Simulation summary

- LaMnSbO6 [P312], -3% biaxial strain in the (10-10) plane: DFT (PBEsol) volume 12.6 Å³ per atom
- Hf₃Ti₂In [Cmmm]: PET-MAD-S 1.6 (machine-learned potential) (remark: without LO-TO splitting) top optical phonon 214 cm⁻¹
- HfZrCo₂Zn [Imm2], under uniaxial strain of +1.5% in the [010] direction: MACE-MPA-0 (machine-learned potential) (remark: without LO-TO splitting) top optical phonon 246 cm⁻¹
- Cu₃BiS₄ [P-43m]: DFT (r2SCAN) (remark: without LO-TO splitting) top optical phonon 302 cm⁻¹
- BaZnSi₂N₄ [I-4]: GLLB-SC theoretical smallest direct gap 1.629 eV
- Mg₄In₃Ga [P4/mmm]: hybrid DFT (HSE06) theoretical band gap 0.00 eV
- Mg₄ZnO₅ [C2/m]: AM05 (remark: doubtful: it includes the strain energy of another functional's geometry) energy of formation -2.49 eV per atom
- Ta₃Ir₂NiZnAl₂ [Amm2]: vdW-DF-cx density of states within about 0.2 eV of the Fermi level 0.370 states/eV per atom
- Ba₂SrO₃ [Cmcm], pressurized to 4.5 GPa: PET-OMat-S (machine-learned potential) volume 19.0 Å³ per atom
- TiMn2Ga [Fm-3m], +2.4% biaxial strain in the (001) plane, other dimensions held: DFT-LDA (remark: doubtful) theoretical band gap 0.00 eV
- MgCd₃STe₃ [Amm2]: DFT (r2SCAN) volume 32.2 Å³ per atom
- AlB2N3 [P63mc], -1.5% biaxial strain in the (0001) plane: DD-RSH-CAM theoretical smallest direct gap 7.284 eV
- TiAu₅ [Cmmm], pressurized to 15 GPa: CHGNet 0.3.0 (machine-learned potential) lowest optical phonon at the zone centre (negative if imaginary) 61.10 cm⁻¹
- Mn₂GeSiAs₄ [I-4]: DFT (r2SCAN) (remark: not the ground state) net moment 1.25 μB per atom
- HfRh₂Pt [P4/mmm]: DFT (PBEsol) lowest optical phonon at the zone centre (negative if imaginary) 124.4 cm⁻¹
- Hf₂ZrGa₃ [Cmmm], (001) biaxial strain, ε = +2.25%: WC volume 18.4 Å³ per atom
- KNaMg₂As₂ [P4mm]: DFT (PBEsol) (remark: doubtful) mean electronic relative permittivity 7.783, mean lattice thermal conductivity at 300 K 1.718 W/(m K), lattice thermal conductivity across the c axis at 300 K 2.249 W/(m K), lattice thermal conductivity along the c axis at 300 K 0.657 W/(m K), mean lattice thermal conductivity at 300 K with a single isotope of each element 1.755 W/(m K), long-wavelength refractive index (mean over directions) 2.790
- MgHgS2 [R3m], at 3 GPa: hybrid DFT (HSE06) theoretical band gap 1.77 eV
- 3R-molybdenum(IV) sulfide, under uniaxial strain of +2% in the [1-100] direction: r²SCAN+D3(BJ) volume 18.0 Å³ per atom [observed: unstrained MoS2 (R3m): volume 17.73 Å³/atom (diffraction)]
- Mg₂Hg₄TeSSe₄ [C2/m]: DFT (r2SCAN) theoretical band gap 0.00 eV
- CsRb₃I₈ [Cm]: DFT (r2SCAN) volume 53.6 Å³ per atom
- Hf₂ZrSnSe₄S₄ [C2/m]: DFT (r2SCAN) theoretical band gap 0.00 eV
- Mg₆ZnAl [Pm-3]: DFT (r2SCAN) electron-phonon coupling constant λ 0.342, electrons' mean free path at 300 K 12.45 nm
- Sr₆ZrO₈ [Fm-3m], under uniaxial strain of +3% in the [111] direction: DFT (PBEsol) (remark: without LO-TO splitting) top optical phonon 559 cm⁻¹